BiTe in P-3m1, +1.2% biaxial strain in the (0001) plane by LDA → ΔE vs. the undeformed cell 2.079 meV per atom, mean in-plane stress σ$_{∥}$ (positive = tensile) 0.828 GPa
RuPtNi$_{2}$Al$_{8}$ in #5, under +2.25% shear between [010] and [100] by PET-OMAD-S (machine-learned potential) → ΔE vs. the undeformed cell 1.249 meV per atom, shear stress component 1.183 GPa
ZrSnSe$_{3}$Te, nanosheet, biaxially strained in plane by +1.5% by PBEsol → lowest Γ-point phonon frequency excluding acoustic modes (imaginary reported as negative) 46.60 cm⁻¹
PdMg in P4/mmm by WC → atomic volume 15.6 Å3/atom [experiment: PdMg (Pm-3m): volume = 15.78 Å³/atom (diffraction)]
WAsBr in P-3m1 by PBE+D3(BJ) → atomic volume 19.6 Å3/atom
hexagonal close-packed ruthenium, +2% biaxial strain parallel to (0001), zero out-of-plane strain by LDA → lowest Γ-point phonon frequency excluding acoustic modes (imaginary reported as negative) 202.9 cm⁻¹
YInS$_{2}$Cl$_{2}$, nanosheet by HSE06@PBE (remark: doubtful) → ionisation energy 7.83 eV
orthorhombic barium orthosilicate in #62, at p = 6 GPa by HSE06@PBE → computed band gap E$_{g}$ 6.74 eV
SnO (tin monoxide), nanosheet, biaxially strained in plane by -1.6% by HSE06@PBE → ionisation energy 5.98 eV
cubic perovskite potassium tantalate, -4.5% [111] uniaxial strain by PBE → average ε$_{∞}$ 5.496, long-wavelength index of refraction (isotropic average) 2.344, birefringence Δn (n$_{e}$ − n$_{o}$) -0.047 [experiment: unstrained KTaO3 (Pm-3m): electronic permittivity = 4.3 (single crystal, infrared reflectivity), refractive index = 2.229 (single crystal, at 633 nm)]
Ta$_{4}$Co$_{6}$RhCu in #8 by PET-OMat-S (machine-learned potential) → formation energy -0.18 eV atom⁻¹
GeSi$_{3}$ in #160 by PET-OMat-S (machine-learned potential) → lowest Γ-point phonon frequency excluding acoustic modes (imaginary reported as negative) 94.50 cm⁻¹
HfSnS4, sheet, on the lattice of TiSnS4 by PBE → ionisation energy 6.36 eV
Ir$_{2}$Au$_{2}$Ga$_{3}$Al$_{3}$ in #6, +1.6% [001] uniaxial strain by LDA → longest Au–neighbour distance in the first coordination sphere 3.184 angstrom, avg. transverse strain ε$_{T}$ -0.488 %
corundum-type vanadium sesquioxide by PW91 (remark: doubtful) → electronic DOS in a window of about ±0.2 eV centered on the Fermi energy 0.319 states/eV per atom, spin polarization around the Fermi energy 41.83 %
RhO$_{2}$ (rhodium dioxide) in #225 by PBEsol → density 7.833 g/cc, mean nearest-neighbour distance 2.102 angstrom, cell parameter a 4.854 angstrom, shortest Rh nearest-neighbor distance 2.102 angstrom [experiment: RhO2 (tetragonal, P42/mnm): density = 7.2 g/cm³ (298 K)]
Ag$_{4}$Cu$_{3}$In$_{3}$ in #38, at p = 5 GPa by PBEsol → longest In–neighbour distance in the first coordination sphere 2.993 angstrom, relative change in volume ΔV/V$_{0}$ -5.952 %
Sc$_{2}$Sb$_{2}$S$_{3}$Te$_{3}$ in #8 by LDA → hole effective mass (harmonic mean over directions) 0.233 m₀
BaHf$_{3}$O$_{6}$ in #123 by r2SCAN+rVV10 → electronic DOS in a window of about ±0.2 eV centered on the Fermi energy 0.467 states/eV per atom
CdCl$_{2}$ (cadmium chloride) in #166, +3% (0001) biaxial strain by PET-OMat-S+D3(BJ) (machine-learned potential) → ΔE vs. the undeformed cell 8.521 meV per atom, mean in-plane stress σ$_{∥}$ (positive = tensile) 1.736 GPa
CaLaAlO4 in I4mm by PBEsol → lowest Γ-point phonon frequency excluding acoustic modes (imaginary reported as negative) 133.8 cm⁻¹, average ε$_{∞}$ 4.321, long-wavelength index of refraction (isotropic average) 2.079, birefringence Δn (n$_{e}$ − n$_{o}$) 0.026
ScAg$_{2}$NiF$_{7}$ in #74 by r2SCAN → net spin moment 0.00 μB per atom
WMoS3Se in P3m1, -4.5% uniaxial strain along [0001] by PBE+D3(BJ) (remark: doubtful) → static dielectric constant ε$_{0}$ 14.1
La$_{4}$Fe$_{3}$O$_{10}$ in #139 by MACE-MPA-0 (machine-learned potential) → atomic volume 13.1 Å3/atom